Task: estimate the r2SCAN+U result for InCrO3 in #62.
Answer: magnitude of e²qQ/h at the Cr site 8.46 MHz and highest NQR transition frequency for Cr 4.27 MHz

Task: estimate the r²SCAN result for CaZn2GaAl in #44.
Answer: interband ε_2 at 0.5 eV 26, interband ε_2 at 0.75 eV 20, interband ε_2 at 1 eV 15, interband ε_2 at 1.25 eV 12, interband ε_2 at 1.5 eV 12 and interband ε_2 at 2 eV 22

Q: What does r²SCAN give for Ni2Cu3Au4 in C2/m?
A: The computed energy gap is 0.00 eV.

Task: estimate the r²SCAN result for Cu2ZnSnSeS3 in #1.
Answer: C44 42.9 GPa, C55 43.6 GPa, C66 42.6 GPa, C14 0.1 GPa, C15 -0.9 GPa and C16 0.6 GPa

Task: estimate the r²SCAN result for Hf3SiC in #63.
Answer: volume-normalized absorption cross section of a small nanosphere in water (400–700 nm) 14 μm²/μm³ and volume-normalized absorption cross section of a small nanosphere in water (700–1350 nm) 7.2 μm²/μm³

Q: What does r²SCAN give for MgAl5S8 in #216?
A: The real relative permittivity (n² − k²) at 633 nm is 2.9 and the imaginary dielectric function ε_2(633 nm) is 0.18.

Task: estimate the r2SCAN+rVV10 result for BaSr2SnCl8 in Pmmm.
Answer: hole effective mass along the b axis 0.94 m_e, effective mass of holes in the a direction 4.2 m_e and hole effective mass along c 28 m_e

Task: estimate the r²SCAN result for TbCo2Ge2 in #139.
Answer: maximum atomic-sphere spin moment excluding 4f moments 0.93 μB

Task: estimate the r²SCAN result for dimolybdenum carbide (Mo2C) in #162.
Answer: average QTAIM atomic volume of Mo 14.0 Å^3 and average QTAIM atomic volume of C 9.2 Å^3

As measured, CoPt (P4/mmm) has a formation enthalpy of -25 kJ/mol (thermochemical compilation).
Q: What does r²SCAN give for CoPt in #129?
A: The ΔE_f is -0.07 eV per atom.

Task: estimate the r²SCAN result for YAu2Ga2 in #139.
Answer: reflectance at a wavelength of 450 nm 55 %, reflectance at a wavelength of 550 nm 55 %, reflectance at a wavelength of 633 nm 51 % and reflectance at a wavelength of 650 nm 52 %

Task: estimate the r2SCAN+U result for Ba3Fe2O8 in #12.
Answer: hole effective mass along [101] 1.3 m_e, hole effective mass at 14° from [10−1] 2.5 m_e and hole effective mass along the b axis 4.8 m_e

Task: estimate the r²SCAN result for Sr2Ca2In2N in #141.
Answer: electric field gradient V_zz at N -1.50 ×10²¹ V/m², electric field gradient asymmetry η at the nitrogen nucleus 0.00, magnitude of e²qQ/h at the N site 0.741 MHz and highest NQR transition frequency for N 0.556 MHz

Task: estimate the r2SCAN+rVV10 result for La6GeAs3P2 in #12.
Answer: atomic volume 29.0 Å³/atom

Task: estimate the r²SCAN result for Mg2Co3Si in R-3m.
Answer: free-carrier plasma frequency 3.07 eV, RMS Fermi velocity 2.84 ×10⁵ m/s, product of resistivity and mean free path 16.4 ×10⁻¹⁶ Ω m², lowest Drude plasma frequency 3.06 eV, maximum plasma energy ħω_p 3.09 eV and ρλ product along the best axis 16.1 ×10⁻¹⁶ Ω m²

Task: estimate the r2SCAN+rVV10 result for Eu(NH3)2Br2 in #12.
Answer: electron effective mass m* 0.40 m_e